Simulation summary

formula; symmetry; system; theory; remark; result; experiment
HfTiCoSi2; I-4m2, No. 119; -; PBE; -; "density 7.438 g/cm^3; average nearest-neighbor distance 2.470 angstrom; lattice parameter along the a axis 3.790 angstrom; length of lattice vector c 10.61 angstrom; average Hf-site bond length (16 nearest neighbors) 3.088 angstrom"; -
rutile tin dioxide; -; -; PBE; -; electron band mass 0.17 m0; electron mass = 0.3 m_e (density-of-states)
RuCoNiSi6; I4mm, No. 107; -; MACE-MPA-0 (machine-learned potential); -; bulk modulus B 173 GPa; -
NiCoO2; R-3m, No. 166; biaxially strained by +1.5% in the (0001) plane; PBEsol; doubtful; average DOS within approximately ±0.2 eV of the Fermi level 0.436 states/eV per atom; -
HfZrO4; P-4m2; -; GW (G0W0@PBE); -; theoretical E_g (direct) 5.914 eV; -
gray selenium; -; -; PET-OMat-S (machine-learned potential); -; cell volume per atom 29.8 Å^3/atom; volume = 27.26 Å³/atom (diffraction)
Cd3HgTe4; P-43m; -; SCAN; -; theoretical bandgap energy 0.46 eV; Cd0.75Hg0.25Te (alloy, F-43m): optical gap = 1.15 eV (film, electrodeposited as x = 0.72, annealed at 300 C with Hg loss, optical absorption)
Al3Co4; R-3m; on the lattice of Fe3Co4; PBE; -; "average DOS within approximately ±0.2 eV of the Fermi level 0.873 states/eV per atom; spin polarisation near the Fermi level -2.54 %; largest atomic spin magnetic moment 0.824 Bohr magnetons"; -